First-principles data

When HfZr3WC5 in R3m (-1.5% uniaxial strain along [11-20]) is calculated with PET-OMAD-S (machine-learned potential), the average volume per atom is 12 Å³ per atom.
We ran SevenNet-0 (machine-learned potential) on SiCO4 in P2 (+1.5% biaxial strain in the (001) plane) and found that its average volume per atom is 10 Å³ per atom.
When Sr5Cd4Al in P4/mmm is calculated with SevenNet-l3i5 (machine-learned potential), the bulk elastic modulus is 24 GPa.
We ran PBEsol on Sc2LuAlO6 in P-6m2 (-1.5% uniaxial strain along [0001]) and found that its hole conductivity effective mass (directional harmonic mean) is 1.238 m_0, its energy difference ΔE with respect to the unstrained lattice is 1.821 meV atom⁻¹ and its axial stress under uniaxial loading (tensile positive) is -3.042 GPa.
When inverse spinel MgGa2O4 in Imma is calculated with PBEsol, the average volume per atom is 10 Å³ per atom.
We ran HSE06@PBE on SnC2Si9 in P3 (-2% biaxial strain in the (0001) plane) and found that its calculated band gap is 1.2 eV.
We ran PET-OMAD-S (machine-learned potential) on WMoS6 in P4/mmm and found that its elastic constant C44 is 15.81 GPa, its isotropic Poisson ratio (VRH) is 0.342, its longitudinal sound velocity vl (polycrystalline) is 6.002 km/s, its polycrystalline transverse sound velocity is 2.939 km/s and its ΘD (elastic) is 336.4 K.
We ran rev-vdW-DF2 on PbGeO2 in P4/nmm (remark: without LO-TO splitting) and found that its highest Γ-point phonon frequency is 496 cm-1.
When Fe8Co7Ni in P4/mmm (+0.5% biaxial strain in the (001) plane) is calculated with WC, the magnetization M is 2.2 Bohr magnetons per atom.
Experiment gives unstrained MnN (θ, tetragonally distorted rocksalt, I4/mmm) an ordered moment of 3.3 μB (for Mn, 298 K, neutron powder diffraction). When MnN in P63mc (-1% biaxial strain in the (0001) plane) is calculated with PBEsol, the N(E) within ~0.2 eV of EF is 0.820 states/eV per atom, the avg. Fermi velocity vF is 2.625 10⁵ m/s, the spin polarisation of the electronic states near the Fermi level is -40.10 %, the maximum spin magnetic moment on a single atom is 1.260 μ_B, the energy difference ΔE with respect to the unstrained lattice is 1.580 meV atom⁻¹ and the average in-plane stress (tensile positive) is -2.579 GPa.
When Ti2YScO6 in P3m1 (at 6 GPa) is calculated with PBE, the average volume per atom is 11 Å³ per atom.
Experimentally, SiC (P63mc) has a volume of 10.34 Å³/atom (diffraction). We ran revTPSS on 2H-SiC in P63mc and found that its average volume per atom is 10 Å³ per atom.
We ran MACE-MPA-0 (machine-learned potential) on B6N5P in Cm (+2.4% biaxial strain in the (001) plane) and found that its average volume per atom is 7 Å³ per atom.
We ran PBEsol on TlHClF in Ima2 and found that its average volume per atom is 20 Å³ per atom.
When AlVO2Se2 in P-6m2 is calculated with PBE+D3(BJ), the unit-cell edge length a is 2.768 Å, the c is 13.18 Å, the theoretical density is 5.088 g/cc, the average nearest-neighbor distance ⟨dNN⟩ is 2.364 Å, the shortest Al–neighbor distance in the first coordination shell is 2.768 Å and the maximum first-shell Al–neighbour separation r_max is 3.056 Å.
We ran r2SCAN on Bi2RuFeO6 in R3 (+2% biaxial strain in the (0001) plane) and found that its calculated band gap is 0.0 eV.
When Ge0.9Sn0.1 (alloy, Fd-3m) is measured, the smallest direct gap is 0.53 eV (film, 59 nm, 82 K, photovoltage spectroscopy). We ran PBE on SnGe9 in R3m and found that its calculated band gap is 0.0 eV.
When a two-dimensional (2D) nanosheet of Sc2Te3 (+2% uniaxial strain along a shortest lattice vector) is calculated with r2SCAN, the electron affinity is 4.7 eV.
When Ga2AlN3 in P3m1 is calculated with MACE-MPA-0 (machine-learned potential), the average volume per atom is 11 Å³ per atom.
We ran HSE06 on InBN2 in P-6m2 (on the lattice of GaBN2) and found that its calculated band gap is 0.0 eV.
When GaAlBSb3 in C222_1 is calculated with PBE, the calculated band gap is 0.5 eV.
When Mn (γ) at ambient pressure is measured, the ordered moment is 2.4 μB (for Mn, antiferromagnetic). When Mn in Fmmm (at 20 GPa) is calculated with LAK, the N(E) within ~0.4 eV of EF is 1.035 states/eV per atom and the maximum spin magnetic moment on a single atom is 2.315 μ_B.
When In5P4As in I-4m2 (-0.75% biaxial strain in the (001) plane) is calculated with PBE, the average volume per atom is 27 Å³ per atom.
We ran PBE on a two-dimensional (2D) nanosheet of VSnSe4 (+2% uniaxial strain in its plane, at right angles to a shortest lattice vector, other dimensions held) and found that its N(E) within ~0.2 eV of EF is 0.469 states/eV per atom.
When Ba2TiPbO6 in Amm2 is calculated with r2SCAN, the conduction-band effective mass is 0.46 m_0.
We ran PBE on PbGeSi2O8 in P3m1 and found that its average volume per atom is 22 Å³ per atom.
When PbSiP2 in R3m is calculated with PBE+D3(BJ), the unit-cell edge length a is 3.734 Å, the c is 25.29 Å, the theoretical density is 4.847 g/cc, the average nearest-neighbor distance ⟨dNN⟩ is 2.341 Å, the shortest P–neighbor distance in the first coordination shell is 2.192 Å and the maximum first-shell P–neighbour separation r_max is 2.347 Å.
We ran PBEsol on Al3P2As in P3m1 (+1% uniaxial strain along [0001], other dimensions held) and found that its average nearest-neighbor distance ⟨dNN⟩ is 2.394 Å, its shortest P–neighbor distance in the first coordination shell is 2.383 Å and its maximum first-shell P–neighbour separation r_max is 2.393 Å.
When Zn2BiCo3O8 in R-3m is calculated with PBE+U, the average volume per atom is 12 Å³ per atom.
We ran PET-OMAD-S (machine-learned potential) on SiSn in R-3m and found that its average volume per atom is 27 Å³ per atom.
When Re2Se3Te in P3m1 is calculated with r2SCAN, the magnetization M is 0.1 Bohr magnetons per atom.
When Ru4Ge3Si in R3 is calculated with PW91 (remark: doubtful: the gap is so narrow that the bands may be crossed or inverted), the calculated band gap is 0.1 eV.